Pb₂AuCuS₂F₂ in #115
functional: HSE06 hybrid DFT
theoretical band gap Eg: 1.80 eV

Hf₂ZrCo₃ in #123
functional: r2SCAN meta-GGA
remark: doubtful
C44: 76.44 GPa
orbital magnetic moment of the most magnetic element: 0.045 μ_B
VRH Poisson's ratio: 0.269
polycrystalline P-wave velocity: 4.824 km s⁻¹
S-wave velocity of the polycrystalline material: 2.711 km s⁻¹
Debye temperature from elastic constants: 355.5 K

wolframite-type InVO₄ in #13, +1.6% (001) biaxial strain
functional: DFT (PBEsol)
V/N: 11.2 Å3/atom
experiment: unstrained InVO4 (Cmcm): volume 13.53 Å³/atom (diffraction)

TaTiNbMo₅ in #107
functional: r2SCAN+SOC
electronic density of states near the Fermi level (within about 0.2 eV): 0.650 states/eV per atom

Ba₃ScSn₂O₉ in #164
functional: MACE-MPA-0 (machine-learned potential)
C44: 70.01 GPa
VRH Poisson's ratio: 0.276
polycrystalline P-wave velocity: 5.874 km s⁻¹
S-wave velocity of the polycrystalline material: 3.270 km s⁻¹
Debye temperature from elastic constants: 441.2 K

CaO₂ in #139
functional: SevenNet-0 (machine-learned potential)
V/N: 12.5 Å3/atom

fluorite-type PbO₂, external pressure of 1.5 GPa
functional: DFT-LDA
V/N: 12.0 Å3/atom
experiment: PbO2 (P42/mnm) at ambient pressure: volume 13.88 Å³/atom (diffraction)

Ti₄InCN₂ in #187
functional: r2SCAN meta-GGA
E_form: -1.30 eV/atom

Ni6Al in R-3
functional: r2SCAN meta-GGA
crystal density: 8.256 g cm⁻³
mean nearest-neighbour (NN) spacing: 2.382 Å
a: 10.36 Å
lattice constant c: 2.463 Å
⟨dNN⟩ (Ni site, 14-fold coordination): 2.581 Å

Pb4Sn4SeTe7 in R3m
functional: mTASK
remark: doubtful
me*: 0.30 mₑ

Ag₃Cu₂NiSn₂ in #160, external pressure of 8 GPa
functional: r2SCAN meta-GGA
electronic density of states near the Fermi level (within about 0.2 eV): 0.296 states/eV per atom

MnMo in P4/nmm
functional: r2SCAN meta-GGA
remark: not the ground state; doubtful
net spin moment: 1.00 μB/atom

FeSi in P21/c
functional: DFT-LDA
electronic density of states near the Fermi level (within about 0.2 eV): 0.874 states/eV per atom
spin polarisation near the Fermi level: -25.62 %
largest local magnetic moment (spin contribution): 0.830 μ_B

Lu₆Se₅ in #12, fixed Sc₆Se₅ cell
functional: DFT (PBEsol)
theoretical band gap Eg: 0.00 eV

CFN in #44
functional: r2SCAN+D3(BJ)
E_form: -0.11 eV/atom

MgCdY₆Zn₄ in #123
functional: MACE-MPA-0 (machine-learned potential)
C44: 40.70 GPa
VRH Poisson's ratio: 0.272
polycrystalline P-wave velocity: 4.082 km s⁻¹
S-wave velocity of the polycrystalline material: 2.284 km s⁻¹
Debye temperature from elastic constants: 261.5 K

wurtzite InAs, +0.8% (101̄0) biaxial strain
functional: r2SCAN meta-GGA
lattice constant c: 7.140 Å
crystal density: 5.471 g cm⁻³
mean nearest-neighbour (NN) spacing: 2.646 Å
shortest As–X distance (X in the first shell): 2.646 Å
maximum distance from As to its first-shell neighbors: 2.666 Å
strain along the (101̄0) plane normal: -0.568 %
experiment: InAs (P63mc): a = 4.274, c = 7.025 Å (nanostructure, X-ray diffraction); unstrained InAs (cubic, F-43m): density 5.667 g/cm³ (300 K)

InAl₄BP₆ in #8
functional: HSE06 hybrid DFT
theoretical minimum direct band gap: 1.565 eV
median optical transition energy E_med: 5.648 eV

Nb₂CoRu₃ in #65
functional: DFT (PBEsol)
V/N: 14.1 Å3/atom

Ca4Au3Sb in I4/mmm
functional: DFT (PBEsol)
theoretical band gap Eg: 0.00 eV

TaNiAgAl in #216
functional: PBEsol+DMFT
highest long-lived on-site d-electron moment in the paramagnetic (PM) phase: 0.054 μ_B
max. d-shell μ_inst: 1.045 μ_B
mass enhancement factor: 1.122

PtNi₇ in #65
functional: PET-OMat-S (machine-learned potential)
K0: 207 GPa

In8Bi2AsP3 in Pm
functional: DFT-LDA
electronic density of states near the Fermi level (within about 0.4 eV): 0.362 states/eV per atom

C₄H₁₂Br₄FeAs in #216
functional: rVV10
me*: 8.38 mₑ

CuO in #160
functional: DFT (PBEsol)
theoretical band gap Eg: 0.00 eV

As₂SSe₂ in #166, under uniaxial strain of +1.2% in the [112̄0] direction
functional: LAK
remark: doubtful
hole effective mass mh* harmonically averaged over directions: 0.713 mₑ

Nb₅WCo₄ in #123
functional: r2SCAN meta-GGA
electronic density of states near the Fermi level (within about 0.2 eV): 1.044 states/eV per atom
Hill shear modulus: 43.87 GPa
VRH Young's modulus: 123.5 GPa
C11: 275.8 GPa
C12: 241.4 GPa
C13: 154.9 GPa

Cr₅B₃ in #140, -1.5% (001) biaxial strain
functional: optB86b-vdW
electronic density of states near the Fermi level (within about 0.4 eV): 0.814 states/eV per atom

Cd₇ZnSeTe₇ in #160, -1% (0001) biaxial strain
functional: r2SCAN meta-GGA
strain along the (0001) plane normal: 0.795 %

YAgSe2 in R-3m, on the lattice of ScAgSe2
functional: DFT (PBEsol)
hole effective mass mh* harmonically averaged over directions: 0.235 mₑ

MoPdTe₄ in #14
functional: HSE06 hybrid DFT
lowest zone-center optical phonon frequency (negative if imaginary): 65.10 cm-1

NbMnGaC in P-6m2
functional: MACE-MPA-0 (machine-learned potential)
K0: 180 GPa